formula & space group & system & experiment & method & remark & result \\
\hline
VB & Cmcm & on the lattice of TiB & - & GGA-PBEsol & - & density of states within about 0.2 eV of the Fermi energy 0.390 states/eV per atom; average Fermi velocity 3.350 10⁵ m/s \\
hafnium zirconium nitride (Hf$_2$Zr$_3$N$_4$) & P-3m1 & - & - & GGA-PBEsol & - & density of states within about 0.2 eV of the Fermi energy 0.543 states/eV per atom \\
Ba-Ga-Sn compound BaGa$_2$Sn$_3$ & P6/mmm & - & - & HISS+SOC & doubtful: the k-mesh, or the interpolation on it, may be too coarse & density of states within about 0.2 eV of the Fermi energy 0.282 states/eV per atom \\
Sr-Rh compound Sr$_2$Rh & Fm-3m & - & - & TM & doubtful: the average over energy may be far from the value at the Fermi level itself, and can even change the other way & density of states within about 0.2 eV of the Fermi energy 0.981 states/eV per atom \\
Mo-Co-Ag compound Mo$_2$Co$_3$Ag & P-6m2 & on the lattice of Mo2Co3Ni & - & GGA-PBEsol & - & density of states within about 0.2 eV of the Fermi energy 0.901 states/eV per atom \\
Ti-Li-Cu compound Ti$_4$LiCu & Cmmm & on the lattice of Zr4LiCu & - & SCAN+rVV10 & - & density of states within about 0.2 eV of the Fermi energy 0.867 states/eV per atom \\
titanium molybdenum tungsten carbide (Ti$_4$MoWC$_4$) & Pm & -1.5% biaxial strain in the (001) plane & - & HSE & - & density of states within about 0.2 eV of the Fermi energy 0.171 states/eV per atom; strain energy 8.992 meV atom⁻¹; average in-plane stress (σ$_{xx}$ + σ$_{yy}$)/2 (tensile > 0) -8.877 GPa \\
Cu$_3$GeS$_4$ & I-42m & on the lattice of Ag3GeS4 & - & r²SCAN & - & density of states within about 0.2 eV of the Fermi energy 0.830 states/eV per atom \\
Eu-Ag-Al compound Eu$_2$Ag$_2$Al & Immm & - & - & BEEF-vdW & - & density of states within about 0.2 eV of the Fermi energy 0.908 states/eV per atom; spin polarization near E$_F$ 34.02 %; largest on-site spin moment 6.648 μ_B \\
Hf3SSe4Te & P3m1 & - & - & vdW-DF2 & - & density of states within about 0.2 eV of the Fermi energy 0.182 states/eV per atom \\
Cr-Ir compound CrIr$_3$ & Pm-3m & +1.5% biaxial strain in the (110) plane, other dimensions held & - & r²SCAN & - & density of states within about 0.2 eV of the Fermi energy 0.692 states/eV per atom; average Fermi velocity 5.761 10⁵ m/s; spin polarization near E$_F$ 40.24 %; largest on-site spin moment 2.524 μ_B; strain energy 14.57 meV atom⁻¹; average in-plane stress (σ$_{xx}$ + σ$_{yy}$)/2 (tensile > 0) 10.80 GPa \\
Zr-V-Ga compound ZrVGa & P4/nmm & - & - & r²SCAN & - & density of states within about 0.2 eV of the Fermi energy 0.844 states/eV per atom \\
Y-Cu-In compound YCu$_2$In & Fm-3m & on the lattice of HfCu2In & - & rMS-RPBEl & - & density of states within about 0.2 eV of the Fermi energy 0.298 states/eV per atom; average Fermi velocity 7.139 10⁵ m/s \\
Ta$_2$Si (ditantalum silicide) & I4/mcm & +1.2% uniaxial strain along [100] & - & HISS & - & density of states within about 0.2 eV of the Fermi energy 0.343 states/eV per atom; strain energy 1.708 meV atom⁻¹; uniaxial normal stress (compression negative) 3.088 GPa \\
Cu-Al compound CuAl & Pm & - & - & r²SCAN & - & density of states within about 0.2 eV of the Fermi energy 0.264 states/eV per atom \\
Ta (tantalum) & Im-3m & +2% uniaxial strain along [001] & unstrained Ta (Im-3m): plasma energy 6.2 eV, plasma energy 7.2 eV (295 K, Drude fit) & BEEF-vdW & - & density of states within about 0.2 eV of the Fermi energy 1.393 states/eV per atom; average Fermi velocity 5.668 10⁵ m/s; direction-averaged ω$_p$ 8.535 eV; ħω_p,ab 8.632 eV; c-axis Drude plasma frequency 8.337 eV; directionally averaged resistivity–mean free path product 4.378 10⁻¹⁶ Ω m² \\
Ta-Nb-Ru-Rh compound TaNbRu$_4$Rh$_2$ & P4/mmm & - & - & r²SCAN & - & density of states within about 0.2 eV of the Fermi energy 0.910 states/eV per atom \\
Al-Sc-Zn compound Al$_2$ScZn & F-43m & - & - & DFT-LDA & - & density of states within about 0.2 eV of the Fermi energy 0.664 states/eV per atom \\
Ag$_2$AsS$_3$ & Imm2 & -1.5% biaxial strain in the (100) plane & - & TM & doubtful: it relaxed to a cell whose proportions differ from the given one's by over 8% & density of states within about 0.2 eV of the Fermi energy 0.535 states/eV per atom; strain energy 2.305 meV atom⁻¹; average in-plane stress (σ$_{xx}$ + σ$_{yy}$)/2 (tensile > 0) -1.124 GPa \\
Li-Sn compound Li$_3$Sn & Fm-3m & at 3 GPa & - & r²SCAN & - & density of states within about 0.2 eV of the Fermi energy 0.292 states/eV per atom; average Fermi velocity 8.854 10⁵ m/s \\
fluorite-type LaH2 & Fm-3m & +3% biaxial strain in the (110) plane & LaH2 (Fm-3m): plasma energy 3.88 eV (film, ellipsometry) & r2SCAN+D4 & - & density of states within about 0.2 eV of the Fermi energy 0.315 states/eV per atom; average Fermi velocity 5.208 10⁵ m/s; direction-averaged ω$_p$ 3.891 eV; directionally averaged resistivity–mean free path product 17.67 10⁻¹⁶ Ω m²; strain energy 11.47 meV atom⁻¹; average in-plane stress (σ$_{xx}$ + σ$_{yy}$)/2 (tensile > 0) 3.918 GPa \\
Mo-Al compound MoAl & Cmmm & on the lattice of NbAl & - & GGA-PBEsol & - & density of states within about 0.2 eV of the Fermi energy 0.823 states/eV per atom; average Fermi velocity 5.631 10⁵ m/s \\
niobium nickel germanide (NbNiGe) & P4/nmm & - & - & HSE & - & density of states within about 0.2 eV of the Fermi energy 0.626 states/eV per atom \\
titanium telluride (Ti$_2$Te) & P6$_3$/mmc & - & - & DFT-LDA & - & density of states within about 0.2 eV of the Fermi energy 0.692 states/eV per atom \\
WFr$_2$OCl$_5$ & I4mm & at 4 GPa & - & HSE & - & density of states within about 0.2 eV of the Fermi energy 0.369 states/eV per atom \\
CdGeN$_2$ (cadmium germanium nitride) & R3m & on the lattice of ZnGeN2 & - & vdW-DF2 & - & density of states within about 0.2 eV of the Fermi energy 0.145 states/eV per atom \\
RhZn & Pm-3m & - & - & SCAN & - & density of states within about 0.2 eV of the Fermi energy 0.592 states/eV per atom; average Fermi velocity 5.982 10⁵ m/s \\
rubidium fluoride (RbF$_2$) & I4/mmm & +1% uniaxial strain along [100] & - & LDA (VWN) & - & density of states within about 0.2 eV of the Fermi energy 1.359 states/eV per atom; average Fermi velocity 1.284 10⁵ m/s \\
scandium cobalt boride (ScCo$_3$B$_2$) & P6/mmm & - & - & DFT-LDA & - & density of states within about 0.2 eV of the Fermi energy 0.486 states/eV per atom \\
Ir-Au compound Ir$_3$Au & R-3m & +2% biaxial strain in the (0001) plane & - & r²SCAN & - & density of states within about 0.2 eV of the Fermi energy 0.897 states/eV per atom; average Fermi velocity 5.357 10⁵ m/s; strain energy 21.66 meV atom⁻¹; average in-plane stress (σ$_{xx}$ + σ$_{yy}$)/2 (tensile > 0) 10.95 GPa \\
Mn-Co-Sn compound MnCo$_2$Sn$_3$ & Cmmm & +2% biaxial strain in the (100) plane & - & DFT-LDA & - & density of states within about 0.2 eV of the Fermi energy 0.751 states/eV per atom; spin polarization near E$_F$ -19.48 %; largest on-site spin moment 2.585 μ_B \\
ZrCuAl & P63/mmc & - & - & PBEsol+SOC & - & density of states within about 0.2 eV of the Fermi energy 0.842 states/eV per atom \\